DFT results

tetragonal ordered InAs0.5Sb0.5 [P-4m2] / r2SCAN+D3(BJ) / V/N: 31.3 A^3/atom
Ag6AlSb [Pmm2] / PBE / V/N: 18.6 A^3/atom
hexagonal La3AgSiS7 [P63] / MACE-MPA-0 (machine-learned potential) / V/N: 23.2 A^3/atom; vs lab value: volume 22.67 Å³/atom (293 K, diffraction)
Sb2Te3 [C2/c] / LDA / V/N: 31.5 A^3/atom; vs lab value: Sb2Te3 (R-3m): volume 31.24 Å³/atom (diffraction)
orthorhombic ordered Ge0.75Sn0.25Se0.5Te0.5 [Pmmm] / PET-MAD-S 1.6 (machine-learned potential) / V/N: 25.9 A^3/atom
orthorhombic GeTiO3 [Amm2], at 4 GPa / MACE-MPA-0 (machine-learned potential) / V/N: 12.1 A^3/atom
hexagonal titanium aluminide [P-6m2] / PBEsol / V/N: 16.2 A^3/atom
PtBi2 [P31m], -1.5% biaxial strain in the (0001) plane / PBEsol / V/N: 25.3 A^3/atom; vs lab value: unstrained PtBi2 (Pa-3): volume 25.09 Å³/atom (diffraction)
tetragonal Mn3Co2Ni [P4/mmm] / SevenNet-l3i5 (machine-learned potential) / V/N: 12.1 A^3/atom
monoclinic InCu7O4 [P2/m], +1% axial strain in the [001] direction / PBEsol / V/N: 13.8 A^3/atom
cubic Pt3Au [Pm-3m] / PBEsol / V/N: 15.5 A^3/atom
GeSSe [P2/m] / PBE+D3(BJ) / V/N: 20.8 A^3/atom
cubic Ba2AgSb [Fm-3m], biaxial ε∥ = +1.5%, (001) plane / SevenNet-l3i5 (machine-learned potential) / V/N: 38.0 A^3/atom
tetragonal Re3Mn3In2C2 [P-4m2], biaxial ε∥ = -4.5%, (001) plane / PBEsol (remark: not the ground state) / V/N: 12.2 A^3/atom
cubic Mo6CoAg [Pm-3], biaxial ε∥ = -0.8%, (001) plane / SevenNet-l3i5 (machine-learned potential) / V/N: 15.2 A^3/atom
CuAlCl2Br2 [Cm] / PET-MAD-S 1.6+D3(BJ) (machine-learned potential) / V/N: 22.9 A^3/atom
rhombohedral octalithium stannate [R-3] / PET-OMAD-S (machine-learned potential) / V/N: 8.7 A^3/atom; vs lab value: volume 8.77 Å³/atom (diffraction)
tetragonal Pb4SnSe5 [I4/mmm], biaxial ε∥ = -1.2%, (001) plane / PBE / V/N: 29.3 A^3/atom
trigonal ScCu2InO4 [P-3m1] / LDA / V/N: 12.7 A^3/atom
cubic double perovskite strontium chromium rhenium oxide, biaxial ε∥ = +2.4%, (110) plane / PBEsol (remark: doubtful) / V/N: 11.8 A^3/atom
trigonal ordered Fe3AlSn0.5Si1.5 [P3m1] / PBEsol / V/N: 13.8 A^3/atom
L21 Ni2MnGa / CHGNet 0.3.0 (machine-learned potential) / V/N: 12.1 A^3/atom
SnSi5C6 [C2], at 15 GPa / PBEsol / V/N: 10.5 A^3/atom
trigonal lanthanum yttrium oxide [P-3m1] / r2SCAN / V/N: 15.0 A^3/atom
tistarite (titanium(III) oxide), +1% axial strain in the [0001] direction / MACE-MPA-0 (machine-learned potential) / V/N: 10.6 A^3/atom; vs lab value: unstrained Ti2O3 (R-3c): volume 10.44 Å³/atom (diffraction)
Sb5As3 [Cm] / PET-MAD-S 1.6 (machine-learned potential) (remark: doubtful: it relaxed to a cell whose proportions differ from the given one's by over 8%) / V/N: 29.5 A^3/atom
rhombohedral BaFe2SnO6 [R32] / PBEsol / V/N: 11.3 A^3/atom
trigonal Nb2CN [P-3m1], biaxial ε∥ = -1%, (0001) plane / PBEsol / V/N: 10.5 A^3/atom
rhombohedral germanium monosulfide [R3m], biaxial ε∥ = +0.75%, (0001) plane / LDA / V/N: 19.0 A^3/atom; vs lab value: unstrained GeS (Pnma): volume 20.54 Å³/atom (diffraction)
rutile-type silica / BKS (force field) / V/N: 7.6 A^3/atom; vs lab value: volume 7.75 Å³/atom (diffraction)
orthorhombic ZrHf2NbN4 [Cmmm] / MACE-MPA-0 (machine-learned potential) / V/N: 11.6 A^3/atom
MnV2O4 [Fd-3m] / PBEsol / V/N: 10.6 A^3/atom; vs lab value: volume 11.04 Å³/atom (diffraction)